Computed values

Q: What does DFT-PBEsol give for CdHgZn₂Te₄ (Pm) (remark: without LO-TO splitting)?
A: The top optical phonon is 180 cm-1.

Q: What does vdW-DF-cx give for Pd₂Ni₃In₂ (C2/m) ([100], [010] shear strain component = +1.5%)?
A: The density of states within about 0.2 eV of the Fermi level is 0.718 states/eV per atom.

Task: estimate the r2SCAN+SOC result for Sc4AuAg2Al (R-3m).
Answer: energy of formation -0.5 eV/atom

Task: estimate the DFT-HSE06 result for Sr₃Ti₂O₇ (Imm2) (keeping the Ca₃Ti₂O₇ lattice).
Answer: computed smallest direct gap 3.718 eV

Q: What does HSE06+D3 give for AgC₆F₅ (Cmcm) ([001], [100] shear strain component = +2.25%)?
A: The computed band gap is 4.1 eV.

Q: What does r2SCAN+D4 give for PO₂ (Im-3)?
A: The median energy of the optical transitions is 8.455 eV.

Q: What does rigid-ion Morse (force field) give for SrAl₂ZrO₆ (R32)?
A: The volume is 10 Å³/atom.

Q: What does DFT-r2SCAN give for Mg4Sb2N (I4/mmm)?
A: The elastic constant C33 is 124.4 GPa, the elastic constant C44 is 13.33 GPa, the Poisson's ratio (Hill average) is 0.341, the longitudinal speed of sound in a polycrystal is 4.802 km/s, the transverse speed of sound in a polycrystal is 2.361 km/s and the elastic Debye temperature is 294.2 K.

Task: estimate the DFT-r2SCAN result for K2SnHfSe4 (P-1).
Answer: energy of formation -1.1 eV/atom

Q: What does WC give for FeCuAl (P4/nmm) (AFM ↑↓↑↓)?
A: The net moment is 0.0 μB/atom.

Task: estimate the DFT-r2SCAN result for SrCoPdO₆ (P-31m) (-2% uniaxial deformation along [0001]) (remark: doubtful: a missing or small moment may come from starting with too little spin, or none).
Answer: net moment 0.2 μB/atom

Q: What does DFT-HSE06 give for C₄Si (R3m) (+2.4% [0001] uniaxial strain, lateral dimensions fixed)?
A: The computed smallest direct gap is 4.180 eV.

Task: estimate the DFT-HSE06 result for NaGaW₂O₈ (P-3m1).
Answer: computed smallest direct gap 6.246 eV and median energy of the optical transitions 10.21 eV

Q: What does PBEsol+DMFT give for CsRbNbCl₄Br₂ (I-4m2) (-3% uniaxial deformation along [001])?
A: The largest lasting moment of a d shell in the paramagnet is 0.930 μB and the largest instantaneous moment of a d shell is 1.616 μB.

Q: What does PET-OMat-S (machine-learned potential) give for Cr6FePd5 (Immm)?
A: The lowest optical phonon at the zone centre (negative if imaginary) is 94.63 cm⁻¹.

Task: estimate the AM05 result for Cs₄RbAuO₂S (P4/mmm).
Answer: shear modulus (Hill average) 9.37 GPa, Young's modulus (Hill average) 24.75 GPa, elastic constant C11 40.43 GPa, elastic constant C12 10.36 GPa and elastic constant C13 13.02 GPa

Task: estimate the HSE06+D3 result for In₃GaSe₃S (Cm) (ε_biax = -2% in the (100) plane).
Answer: computed band gap 1.9 eV

Task: estimate the DFT-PBEsol result for KBiSn₂O₆ (R3).
Answer: shear modulus (Hill average) 65.34 GPa, Young's modulus (Hill average) 166.9 GPa, elastic constant C11 232.6 GPa, elastic constant C12 111.3 GPa and elastic constant C13 67.66 GPa

Q: What does r2SCAN+D3(BJ)-ATM+SOC give for Pd₂AsTe (P-6m2)?
A: The energy of formation is -0.3 eV/atom.

Task: estimate the DFT-r2SCAN result for Rh₂Pt₄In₇Sn (Pm) (-0.8% uniaxial deformation along [100]).
Answer: lattice constant a 7.162 Å, lattice constant b 4.205 Å, lattice constant c 9.969 Å, density 10.88 g/cm³, mean distance to the nearest neighbour 2.694 Å and shortest distance from Rh to its first shell of neighbours 2.721 Å

Task: estimate the r2SCAN+D3(BJ) result for ZrTaSn₂S₈ (P2/m) (ε_biax = +2.4% in the (100) plane).
Answer: computed band gap 0.0 eV

Task: estimate the DFT-r2SCAN result for CaZnGe (P6₃/mmc).
Answer: energy of formation -0.6 eV/atom

Q: What does r2SCAN+D3(BJ) give for HfO3 (Cmcm) (-1% biaxial strain in the (010) plane)?
A: The median energy of the optical transitions is 10.16 eV, the energy relative to the unstrained cell is 2.865 meV/atom and the mean in-plane stress, positive in tension is -3.662 GPa.

Task: estimate the PET-OMat-S (machine-learned potential) result for Ba₂LiAuIn₄ (Amm2).
Answer: energy of formation -0.5 eV/atom

Task: estimate the EAM (force field) result for TiPt₃Ag₂ (Cmmm) (remark: doubtful: it relaxed to a cell whose proportions differ from the given one's by over 8%; without LO-TO splitting).
Answer: top optical phonon 247 cm-1

Task: estimate the DFT-HSE06 result for chalcopyrite AgAlSe₂ (I-42d) (-1% uniaxial deformation along [001]).
Answer: lattice constant a 6.030 Å, lattice constant c 10.86 Å, density 4.924 g/cm³, mean distance to the nearest neighbour 2.465 Å, shortest distance from Se to its first shell of neighbours 2.395 Å and longest distance from Se to its first shell of neighbours 2.674 Å
In experiments on unstrained AgAlSe2 (I-42d), a = 5.974 Å (powder X-ray diffraction). In experiments on unstrained AgAlSe2 (chalcopyrite, I-42d), the density is 5.07 g/cm³ (X-ray).

Q: What does evGW0@r2SCAN give for BeCdSiO₄ (I-4) (keeping the BeCdGeO₄ lattice)?
A: The computed band gap is 5.3 eV.

Task: estimate the HISS result for Zr₄Ir₄Si₃Ge (Pm) (-3% uniaxial deformation along [100]).
Answer: volume 16 Å³/atom

Q: What does r2SCAN+rVV10 give for Sc₄AsSe₃ (Cmmm) (+3% uniaxial deformation along [010])?
A: The density of states within about 0.2 eV of the Fermi level is 0.491 states/eV per atom.

Task: estimate the rev-vdW-DF2 result for C₆H₅NO₃ (P2₁/m) (4 GPa).
Answer: hole mass (harmonic mean over directions) 1.750 m_e

Q: What does DFT (LDA) give for ZnFe₂Se₄ (C2/m)?
A: The energy of formation is -0.2 eV/atom.

Task: estimate the PET-OMat-S (machine-learned potential) result for NbRu8 (I4/mmm).
Answer: energy of formation 0.1 eV/atom